crystal & space group & system & method & result & measured \\
\hline
Hg2B5O9Cl·H2O & No. 1 & gap: HSE06, wavelength: 532, thickness: 500 & DFT (PBEsol) & calculated Kane energy of the transition across the least direct gap 0.06 eV & - \\
KGaAs & No. 129 & - & r2SCAN, for the best-conducting or the mean polarisation & photon energy at which transitions between bands give an ε2 of 1 for the best-conducting or the mean polarisation 0.67 eV; energy of the lowest plasmon for the best-conducting or the mean polarisation 11.58 eV & - \\
Tl2SeI2Br4 & I4/m & - & r2SCAN+rVV10 & lowest optical vibration at Γ 20 cm⁻¹; highest vibration at Γ, with the longitudinal shift 228 cm⁻¹; mean frequency of the polar vibrations 36 cm⁻¹ & - \\
GeIr2Se2S & No. 7 & - & r2SCAN+rVV10, harmonic & top of the phonon spectrum by r2SCAN 367 cm⁻¹; most imaginary phonon (negative, or 0 if there is none) by r2SCAN 0 cm⁻¹; lowest optical phonon at Γ (negative if imaginary) by r2SCAN 118 cm⁻¹; mean frequency of Ge's vibrations by r2SCAN 218 cm⁻¹; root-mean-square displacement of Ge along one axis at 0 K by r2SCAN 0.0346 Å; mean force constant of Ge by r2SCAN 219 N/m & - \\
Hg3HfTe2F6 & P-3m1 & - & optB86b-vdW & formation energy -2.08 eV per atom & - \\
PaIr3 & Pm-3m & - & DFT (PBEsol) & resistivity at 300 K 5.9 μΩ cm & - \\
TiGe2O6 & P42/mnm & temperature: 300, grain: 20 & Boltzmann equation in PET-MAD, on a structure that the potential relaxed and DFT didn't & share of the lattice thermal conductivity that is tunnelling between modes at 300 K by the Boltzmann equation in a learned potential 4 %; share of the heat-carrying phonons' scattering that is by four-phonon collisions at 300 K by the Boltzmann equation in a learned potential 4 %; free path beyond which half of the heat is carried at 300 K by the Boltzmann equation in a learned potential 51.4 nm; mean lattice thermal conductivity in grains of 20 nm at 300 K by the Boltzmann equation in a learned potential 7.43 W/(m K) & - \\
PtGaAl & F-43m & wavelength: 633, thickness: 10 & DFT (PBEsol) & least plasma energy over polarisations 8.17 eV; reflectance at 633 nm 86 %; plasmonic quality −ε1/ε2 at 633 nm 3.21; lightness L* 91; redness a* -9; yellowness b* 45 & - \\
SmInSe2 & No. 166 & - & r2SCAN+rVV10 & volume 29.2 Å³ per atom & - \\
ZrPdSb & P4/nmm & - & DFT (r2SCAN) & formation energy -0.77 eV per atom & - \\
CsPbCl3 & P4/mbm & - & r2SCAN+rVV10 & net magnetic moment 0.00 μB per atom & - \\
wurtzite LiCl & - & - & r2SCAN+rVV10 & volume 20.1 Å³ per atom & LiCl (Fm-3m): volume 17.00 Å³/atom (diffraction) \\
Li3(N3)Cl2 & C2/m & - & DFT (r2SCAN) & formation energy -1.11 eV per atom & - \\
LiMnP & No. 129 & - & r2SCAN+rVV10 & density 3.18 g/cm³; energy above competing phases -78 meV/atom; cohesive energy 3.63 eV/atom & density 3.05 g/cm³ (LiMnP type, measured density) \\
Li2GeN2 & I-42d & - & DFT (r2SCAN) & calculated band gap 3.48 eV & - \\
Rb3BN2 & No. 15 & - & r2SCAN+rVV10 & volume 21.0 Å³ per atom & - \\
Pt5TlP & No. 123 & - & DFT (r2SCAN) & density 17.82 g/cm³; energy above competing phases -9 meV/atom; cohesive energy 5.13 eV/atom; states at Fermi level 0.19 per eV per atom & - \\
Zn2GeSiAs4 & No. 82 & - & r2SCAN+rVV10 & hole mass in the heaviest direction 0.37 mₑ; holes' distance to the next band at their edge 0.08 eV; electrons' least distance to the next band, among the states near their edge 0.56 eV; holes' least distance to the next band, among the states near their edge 0.01 eV; distance from the electrons' edge to the other spin's 0.00 eV; distance from the holes' edge to the other spin's 0.00 eV & - \\
NiGa & No. 198 & - & PBEsol, quasi-harmonic to first order & mean linear thermal expansion at 300 K by PBEsol 12.6 10⁻⁶/K; mean linear thermal expansion from 300 to 1000 K by PBEsol 13.3 10⁻⁶/K; mean Grüneisen parameter at 300 K by PBEsol 1.91; thermal pressure coefficient at 300 K by PBEsol 6.12 MPa/K & NiGa (Pm-3m): linear thermal expansion coefficient 15.7 10⁻⁶/K (293 K, provisional recommended values) \\
Zr6TcTe2 & No. 189 & - & DFT (r2SCAN) & formation energy -0.59 eV per atom & - \\
Ge2TeSe & R-3m & - & HSE06+D3 & calculated band gap 0.32 eV & - \\
Li9Lu & No. 166 & NSP calculation & DFT (r2SCAN) & density 1.82 g/cm³; cohesive energy 1.75 eV/atom; states at Fermi level 0.586 per eV per atom & - \\
NiCu3Be4 & No. 229 & - & r2SCAN, for the best-conducting or the mean polarisation & energy of the lowest plasmon for the best-conducting or the mean polarisation 17.43 eV & - \\
Th2Pb & No. 140 & - & isotropic Eliashberg theory in r2SCAN & superconducting temperature by isotropic Eliashberg theory in r2SCAN 0.0 K & - \\